First-principles data

Crystal & Space group & System & observed & Method & Remark & Result \\
\hline
Ga2F3 & C2/m & at 16 GPa & - & MS-PBEl & - & electron effective mass 0.47 m₀ \\
Ni3Au & P63/mmc & - & - & LDA (VWN) & - & DOS within ~0.2 eV of EF 1.918 states/eV per atom; spin polarization near the Fermi level -76.50 %; maximum spin magnetic moment on a single atom 0.517 μB \\
BaLa4Y4 & I4/mmm & - & - & DFT (PBEsol) & - & elastic stiffness c33 48.62 GPa; elastic stiffness c44 29.13 GPa; VRH Poisson's ratio 0.232; aggregate compressional wave velocity VP 3.146 km s⁻¹; vt (polycrystal) 1.859 km s⁻¹; Debye temperature from elastic constants 189.2 K \\
PbC2O4 (lead oxalate) & C2/c & +1.6% biaxial strain in the (010) plane & - & r2SCAN+rVV10 & - & volume 13.0 Å^3/atom \\
Fe7Pd2 & P-3m1 & - & - & EAM (force field) & - & G_Hill 69.38 GPa; Young's modulus (Voigt–Reuss–Hill average) 184.7 GPa; elastic stiffness c11 299.8 GPa; elastic stiffness c12 135.2 GPa; elastic stiffness c13 113.2 GPa; elastic stiffness c33 320.9 GPa \\
Zr6RuRh & I4/mmm & -1.2% biaxial strain in the (001) plane & - & DFT (PBEsol) & - & DOS within ~0.2 eV of EF 0.935 states/eV per atom; strain energy 3.449 meV per atom; half-trace of the in-plane stress tensor (compression negative) -2.325 GPa \\
Li5AgCu & Imm2 & - & - & DFT (PBEsol) & - & density 3.191 g cm⁻³; average nearest-neighbour interatomic distance 2.655 Å; lattice constant a 2.759 Å; lattice constant b 3.970 Å; c 19.58 Å; ⟨dNN⟩ (Li site, 12-fold coordination) 2.803 Å \\
SrScS2 & R-3m & on the lattice of CaScS2 & - & HSE06 hybrid DFT & - & elastic stiffness c13 84.24 GPa; elastic stiffness c33 171.1 GPa; elastic stiffness c44 91.51 GPa; VRH Poisson's ratio 0.263; aggregate compressional wave velocity VP 6.783 km s⁻¹; vt (polycrystal) 3.849 km s⁻¹ \\
Na2UF8 & I4/mmm & +1.2% biaxial strain in the (001) plane & - & HSE06 hybrid DFT & - & calculated bandgap energy 4.89 eV \\
Mg4Ni3In & P4/mmm & - & - & DFT-LDA & doubtful: it includes the strain energy of another functional's geometry & formation energy -0.12 eV atom⁻¹ \\
Nb2TiSe6 & C2/m & - & - & HSE06+D3(BJ) & - & volume 20.6 Å^3/atom \\
CuInSe2 (copper indium diselenide) & R-3m & - & - & HSE06 hybrid DFT & - & wavenumber of the lowest-lying optical phonon at the Brillouin zone centre (negative if imaginary) -70.89 cm-1 \\
bismuthinite (bismuth trisulfide) & Pnma & - & - & r2SCAN+D3(BJ) & - & directionally averaged hole effective mass (harmonic mean) 1.761 m₀ \\
Pd3Al & I4/mmm & - & - & RPA@r2SCAN & - & energy per atom referenced to the Pm-3m structure 15.19 meV per atom \\
BaSrSc4O8 & P1 & - & - & MACE-MPA-0 (machine-learned potential) & - & G_Hill 19.06 GPa; Young's modulus (Voigt–Reuss–Hill average) 49.83 GPa; VRH Poisson's ratio 0.307; aggregate compressional wave velocity VP 4.483 km s⁻¹; vt (polycrystal) 2.366 km s⁻¹; Debye temperature from elastic constants 297.4 K \\
MgSc2SiO6 & R-3 & - & - & SevenNet-0 (machine-learned potential) & - & G_Hill 87.16 GPa; Young's modulus (Voigt–Reuss–Hill average) 222.1 GPa; elastic stiffness c11 325.7 GPa; elastic stiffness c12 136.3 GPa; elastic stiffness c13 72.68 GPa; elastic stiffness c33 277.0 GPa \\
BeCdHgSe3 & P3m1 & - & - & DFT (PBEsol) & doubtful: the gap is so narrow that the bands may be inverted & electron effective mass 0.04 m₀ \\
PdFe2Te4 & C2/m & spins up-up-down-down & - & r2SCAN meta-GGA & - & maximum spin magnetic moment on a single atom 2.892 μB \\
BaCuO2 (barium cuprate) & Cmmm & +1.6% uniaxial strain along [010] & - & PET-MAD-S 1.6 (machine-learned potential) & - & volume 15.4 Å^3/atom \\
C18H4F4N4S4 & P-1 & at 1 GPa & - & HSE06+D3 & - & calculated direct gap Eg,dir 2.259 eV; directionally averaged hole effective mass (harmonic mean) 1.677 m₀ \\
GaAl4P4As & R3m & - & - & TM & - & volume 20.6 Å^3/atom \\
Ti3Al7 & C2/m & - & - & DFT (PBEsol) & - & DOS within ~0.2 eV of EF 0.480 states/eV per atom \\
TaW2Mo3 & I4/mmm & - & - & MVS & - & calculated bandgap energy 0.00 eV \\
FeCo3Ni3 & Cm & - & - & EAM (force field) & - & incompressibility 170 GPa \\
Ti2MoAl & P4/mmm & - & - & DFT (PBEsol) & - & formation energy -0.35 eV atom⁻¹ \\
TaNiSi3 & Cmmm & on the lattice of HfNiSi3 & - & HSE06 hybrid DFT & - & DOS within ~0.2 eV of EF 0.406 states/eV per atom \\
Sr2MgH6 & P-3m1 & +1% uniaxial strain along [11-20] & - & TASK & - & calculated direct gap Eg,dir 4.991 eV \\
LaNiO2 & P4/mmm & at 10 GPa & - & DFT (PBEsol) & - & magnetization M 0.03 μ_B/atom \\
Ti2W5 & Fmmm & -2.25% biaxial strain in the (001) plane & - & PET-OMat-S (machine-learned potential) & - & strain energy 19.69 meV per atom; half-trace of the in-plane stress tensor (compression negative) -9.106 GPa \\
stannite Cu2ZnGeS4 & I-42m & +1.5% shear strain between [001] and [100] & unstrained Cu2ZnGeS4 (I-4): refractive index 2.65 (at 886 nm, variable-angle spectroscopic ellipsometry) & DFT (PBEsol) & - & energy at which optical absorption first reaches 10 per micrometre 1.519 eV; R at 589 nm 26.78 %; n(589 nm) 2.969; optical constant k at λ = 589 nm 0.684; n(193 nm) 2.442; optical constant k at λ = 193 nm 1.943 \\
Pd2CuIn & P4/mmm & - & - & r2SCAN meta-GGA & - & DOS within ~0.2 eV of EF 0.210 states/eV per atom \\
InGa2Se4 & P-42m & +2.4% biaxial strain in the (100) plane, other dimensions held & - & PET-OMat-S (machine-learned potential) & - & strain energy 6.092 meV per atom; half-trace of the in-plane stress tensor (compression negative) 1.341 GPa \\